DFT results

Calculations on orthorhombic Ni1 Pt1 Sr1 (Imma, no. 74) with SevenNet-0 (machine-learned potential) (remark: without LO-TO splitting) yield a top zone-centre optical mode of 194 1/cm.
Calculations on hexagonal Mn2 N1 (P6_3/mmc, no. 194) (pressure: 6 GPa) with r2SCAN (remark: without LO-TO splitting) yield a top zone-centre optical mode of 600 1/cm.
Calculations on orthorhombic In1 Se3 Y1 (Pnma, no. 62) with PBEsol (remark: without LO-TO splitting) yield a top zone-centre optical mode of 214 1/cm.
With LDA, we obtain for trigonal ordered Ba0.5Ca0.5AuP (P-3m1, no. 164) (remark: without LO-TO splitting) a top zone-centre optical mode of 261 1/cm.
With PBEsol, we obtain for tetragonal Al1 Ir1 Rh1 Ti1 (I-4m2, no. 119) (remark: without LO-TO splitting) a top zone-centre optical mode of 336 1/cm.
Calculations on cubic Fe3 In1 (Pm-3m, no. 221) with HISS (remark: without LO-TO splitting) yield a top zone-centre optical mode of 241 1/cm.
Calculations on Ag8In (I4/mmm) with PBEsol (remark: without LO-TO splitting) yield a top zone-centre optical mode of 152 1/cm.
Calculations on trigonal S2 Se2 Ti1 W1 (P-3m1, no. 164) (pressure: 6 GPa) with HSE06+D3(BJ) (remark: without LO-TO splitting) yield a top zone-centre optical mode of 413 1/cm.
With PBEsol, we obtain for monoclinic Ge5 Si1 (P2_1, no. 4) (remark: without LO-TO splitting) a top zone-centre optical mode of 391 1/cm.
Calculations on orthorhombic Cd1 I4 Li2 (Cmmm, no. 65) with r2SCAN+D3(BJ) (remark: without LO-TO splitting) yield a top zone-centre optical mode of 270 1/cm.
When unstrained BaTiO3 (R3m) is measured, the highest zone-centre phonon is 522 cm⁻¹ (single crystal, Raman scattering). Calculations on rhombohedral BaTiO3 (-2.4% [1-100] uniaxial strain) with r2SCAN (remark: without LO-TO splitting) yield a top zone-centre optical mode of 533 1/cm.
With r2SCAN, we obtain for orthorhombic Ge3 Ni1 Pd2 Ti3 (Amm2, no. 38) (+3% [100] uniaxial strain) (remark: without LO-TO splitting) a top zone-centre optical mode of 278 1/cm.
Calculations on trigonal Be3 Hg2 S6 Zn1 (P3m1, no. 156) (-1.2% biaxial strain parallel to (0001)) with PBEsol (remark: without LO-TO splitting) yield a top zone-centre optical mode of 640 1/cm.
Calculations on cubic Au2 Cd1 Sn1 (Fm-3m, no. 225) with PET-OMat-S (machine-learned potential) (remark: without LO-TO splitting) yield a top zone-centre optical mode of 90 1/cm.
Calculations on monoclinic Ag3 Cl6 Cu1 Na2 (C2, no. 5) (-3.6% biaxial strain parallel to (100)) with PBEsol (remark: without LO-TO splitting) yield a top zone-centre optical mode of 246 1/cm.
Calculations on tetragonal PtS with WC (remark: without LO-TO splitting) yield a top zone-centre optical mode of 472 1/cm.
With PBEsol, we obtain for tetragonal Al1 Cu2 Ni2 (I4/mmm, no. 139) (+1% biaxial strain parallel to (001)) (remark: without LO-TO splitting) a top zone-centre optical mode of 331 1/cm.
Calculations on tetragonal Ge2 Ru2 Sr1 Y1 (P4mm, no. 99) with PET-OMAD-S (machine-learned potential) (remark: without LO-TO splitting) yield a top zone-centre optical mode of 258 1/cm.
Calculations on Ca3SeO6 (R-3) with PBEsol (remark: without LO-TO splitting) yield a top zone-centre optical mode of 716 1/cm.
Calculations on antiperovskite Ca3SnO with PBEsol (remark: without LO-TO splitting) yield a top zone-centre optical mode of 298 1/cm.
Calculations on orthorhombic In3 Sb1 Te2 (Immm, no. 71) with rev-vdW-DF2 (remark: without LO-TO splitting) yield a top zone-centre optical mode of 120 1/cm.
Calculations on rhombohedral ordered Mg0.25Cd0.5Zn0.25Se (R3m, no. 160) with r2SCAN+D4 (remark: without LO-TO splitting) yield a top zone-centre optical mode of 309 1/cm.
With r2SCAN, we obtain for tetragonal Co2 Mg1 Ta1 (P4/mmm, no. 123) (-0.8% biaxial strain parallel to (001)) (remark: without LO-TO splitting) a top zone-centre optical mode of 298 1/cm.
With PBEsol, we obtain for rhombohedral Cr1 N1 Y2 (R-3m, no. 166) (+3% biaxial strain parallel to (0001)) (remark: without LO-TO splitting) a top zone-centre optical mode of 337 1/cm.
With SevenNet-0 (machine-learned potential), we obtain for Ba2CdTe2F2 (P-4m2) (remark: without LO-TO splitting) a top zone-centre optical mode of 236 1/cm.
With PET-MAD-S 1.6 (machine-learned potential), we obtain for rhombohedral Be1 S4 Te1 Zn4 (R3m, no. 160) (-3.6% [11-20] uniaxial strain) (remark: without LO-TO splitting) a top zone-centre optical mode of 618 1/cm.
With r2SCAN, we obtain for trigonal As1 Cs1 Ga1 H1 (P3m1, no. 156) (remark: without LO-TO splitting) a top zone-centre optical mode of 1664 1/cm.
With r2SCAN, we obtain for trigonal Ag1 Cu1 In2 Ni2 (P3m1, no. 156) (-3% biaxial (11-20) strain at constant perpendicular cell length) (remark: without LO-TO splitting) a top zone-centre optical mode of 240 1/cm.
Calculations on Al5P3Bi2 (R3m) with HSE06 (remark: without LO-TO splitting) yield a top zone-centre optical mode of 444 1/cm.
Calculations on orthorhombic Ga1 Nb1 Ru3 Ti1 (Amm2, no. 38) (+3% strain along [001], no Poisson relaxation) with PET-OMat-S (machine-learned potential) (remark: without LO-TO splitting) yield a top zone-centre optical mode of 246 1/cm.
With r2SCAN, we obtain for L11 PtPd (R-3m) (remark: without LO-TO splitting) a top zone-centre optical mode of 212 1/cm.
With r2SCAN, we obtain for Mg2GaPN4 (Pmn21) (+1.6% biaxial strain in the (001) plane) (remark: without LO-TO splitting) a top zone-centre optical mode of 928 1/cm.